DFT results

PBE+D3 run on 3C-silicon carbide, -1.5% equibiaxial strain in (111) finished: volume = 10 Å3/atom; vs observed: unstrained SiC (F-43m): volume = 10.35 Å³/atom (diffraction)
GGA-PBEsol run on cubic pyrochlore calcium pyrotantalate, +1.5% equibiaxial strain in (111) finished: calculated E_gap = 2.3 eV
GGA-PBE run on YInN2 (#8) finished: calculated E_gap = 1.2 eV
GGA-PBEsol run on NbCu (#187) finished: volume = 15 Å3/atom
PBE+D3(BJ) run on MgCdZnO3 (#156), -2% equibiaxial strain in (11-20) finished: calculated lowest direct band-gap energy E_dir = 1.204 eV
PBE+D3 run on Sm-type lithium finished: elastic stiffness coefficient c33 = 30.64 GPa, elastic stiffness coefficient c44 = 5.26 GPa, VRH Poisson's ratio = 0.322, longitudinal acoustic velocity (polycrystalline average) = 6.067 km s⁻¹, aggregate shear-wave velocity VS = 3.111 km s⁻¹, ΘD (elastic) = 390.0 K; vs observed: Li (bcc, Im-3m): Poisson's ratio = 0.359, Debye temperature = 335 K (calorimetric, low-temperature limit); Li (phase not stated): longitudinal speed of sound = 6.03 km/s (83 K), transverse speed of sound = 2820 m/s (83 K)
r²SCAN+D4 run on In4SeS3 (P1) (remark: doubtful: it includes the strain energy of another functional's geometry) finished: heat of formation = -0.7 eV/atom
DFT-LDA run on CrTe2 (chromium ditelluride) (#205) (remark: doubtful: it includes the strain energy of another functional's geometry) finished: energy difference ΔE with respect to the octahedral 1T phase = 35.61 meV/atom
PBEsol+D3 run on Ga2PAs (P3m1), +4.5% shear strain between [11-20] and [1-100] finished: calculated lowest direct band-gap energy E_dir = 0.687 eV; vs observed: GaP0.5As0.5 (alloy, F-43m): smallest direct gap = 2.04 eV (polycrystal, 1e+17 carriers per cm³, 300 K, electroreflectance)
EAM (force field) run on Co5AgCu2 (#6) finished: Voigt–Reuss–Hill shear modulus = 47.59 GPa, polycrystalline Young's modulus (Hill) = 128.4 GPa
GGA-PBEsol run on anatase-type iridium oxide finished: heat of formation = -0.6 eV/atom; vs observed: IrO2 (P42/mnm): formation enthalpy = -243 kJ/mol (298 K, Barin thermochemical tables)
DFT-LDA run on Li3Cd (#225), +0.75% uniaxial deformation along [111] finished: volume = 16 Å3/atom
GGA-PBEsol run on TaMoCo6 (#187), -2.25% biaxial strain parallel to (0001), zero out-of-plane strain finished: mean nearest-neighbour (NN) spacing = 2.405 angstrom, minimum first-shell distance around Ta = 2.478 angstrom, longest Ta bond length in the first coordination shell = 2.525 angstrom
MS2 run on W2MoTi3Si3 (#107) finished: mean density of states in a window of roughly ±0.2 eV centred on EF = 0.795 states/eV per atom
GGA-PBEsol run on Ru3Pt (#25), -0.8% uniaxial deformation along [010] finished: longest Ru bond length in the first coordination shell = 2.760 angstrom, average Poisson strain = 0.231 %
PBE+D3(BJ) run on CdSnO2 (#129) finished: hole effective mass (harmonic mean over directions) = 0.800 m₀
GGA-PBEsol run on PdFePtNi9 (#99) finished: mean density of states in a window of roughly ±0.4 eV centred on EF = 1.264 states/eV per atom, spin polarization P close to the Fermi level = -61.00 %, highest spin magnetic moment among all atomic sites = 2.899 μ_B
GGA-PBEsol run on Cs4BiNbI12 (R-3m) (remark: doubtful) finished: hole effective mass (harmonic mean over directions) = 1.312 m₀
GGA-PBE run on Ga2AlSbAs2 (#156) finished: elastic stiffness coefficient c44 = 30.58 GPa
PW91 run on Cs4BiTaBr12 (P-3m1) finished: volume = 40 Å3/atom
optB88-vdW run on Pb3SnI8 (#156) finished: volume = 43 Å3/atom
GGA-PBE run on Hf2ZrNbO8 (#25), +1.5% equibiaxial strain in (001) finished: longest Nb bond length in the first coordination shell = 2.062 angstrom, ε⊥ (normal to the (001) plane) = -0.624 %
HSE06@PBE run on hexagonal GST (#164), -2% uniaxial deformation along [11-20] finished: calculated E_gap = 0.3 eV; vs observed: unstrained Ge2Sb2Te5 (hexagonal, P-3m1): optical gap = 0.5 eV
GGA-PBEsol run on MgCdZn2O4 (#156), -1.5% equibiaxial strain in (0001) finished: volume = 13 Å3/atom